Simulation summary

GGA-PBEsol run on rhombohedral Sc2CuAl3 (R-3m) finished: product of resistivity and electron mean free path in the ab plane = 11.82 10⁻¹⁶ Ω m², ρλ along the c-axis = 9.379 10⁻¹⁶ Ω m², VRH Poisson's ratio = 0.220, speed of sound (longitudinal, polycrystalline) = 7.019 km/s, transverse sound velocity vt of the polycrystalline aggregate = 4.206 km/s, Debye temperature ΘD from the average sound velocity = 541.0 K
HSE03 run on SrIr2Si2 (I4/mmm) finished: elastic constant C33 = 141.0 GPa, elastic constant C44 = 97.36 GPa, VRH Poisson's ratio = 0.181, speed of sound (longitudinal, polycrystalline) = 5.033 km/s, transverse sound velocity vt of the polycrystalline aggregate = 3.140 km/s, Debye temperature ΘD from the average sound velocity = 395.6 K
PET-OMat-S (machine-learned potential) run on D1a Ni4W finished: mean atomic volume = 11.7 A^3/atom [expt.: volume = 11.67 Å³/atom (diffraction)]
MACE-MPA-0 (machine-learned potential) run on rhombohedral InAl2BSb4 (R3m) (remark: without LO-TO splitting) finished: ω_max(Γ) = 452 1/cm
PET-MAD-S 1.6 (machine-learned potential) run on monoclinic Ba4Pb2BiAsSb2 (Pm), fixed Ba4Hg2BiAsSb2 cell finished: min. optical phonon freq. at Γ (imag. as negative) = 28.48 1/cm
MACE-MPA-0 (machine-learned potential) run on zincblende mercury selenide (F-43m), [111] axis strained by -1.5%, remaining dimensions unchanged finished: min. optical phonon freq. at Γ (imag. as negative) = 107.4 1/cm
GGA-PBEsol run on cubic MgZr3P (Pm-3m) finished: min. optical phonon freq. at Γ (imag. as negative) = 57.60 1/cm
WC run on cubic Rb2AgRhF6 (Fm-3m) finished: mean atomic volume = 16.3 A^3/atom